First-principles data

compound; symmetry; case; theory; volume [Å³/atom]; lab value
LiAgTeBr6; R3; -; r2SCAN+rVV10; 28.3; -
SrPo; Fm-3m; -; DFT (r2SCAN); 40.3; volume 39.23 Å³/atom (diffraction)
SC16 gallium arsenide; -; +2.25% isotropic strain within the (111) plane; CHGNet 0.3.0+D3(BJ) (machine-learned potential); 20.9; unstrained GaAs (F-43m): volume 22.59 Å³/atom (diffraction)
Ba4Ge3O10; I4/mmm; -1.5% uniaxial strain along [110]; DFT-PBEsol; 12.9; -
monoclinic Cu₁₀InSn; C2/m; -; DFT (LDA); 12.7; -
tetragonal NbTiSi; I4/mmm; -; PET-OMat-S (machine-learned potential); 15.9; -
orthorhombic Si₃C; Imm2; -; DFT (LDA); 14.4; -
monoclinic Na₄PdPtSe₄; Cm; -; SevenNet-0 (machine-learned potential); 23.3; -
L21 FeCo₂Ga; -; uniaxially strained by -1.5% along [111]; SCAN+rVV10; 11.1; unstrained FeCo2Ga (Fm-3m): volume 11.80 Å³/atom (diffraction)
LaZnHfAs3; P21/m; -; DFT-PBEsol; 22.0; -
monoclinic Rb₂SrPb₂Se₄; C2/m; -; DFT (r2SCAN); 35.0; -
orthorhombic Sc₂TiSe₄; Cmmm; -; PET-OMat-S (machine-learned potential); 22.3; -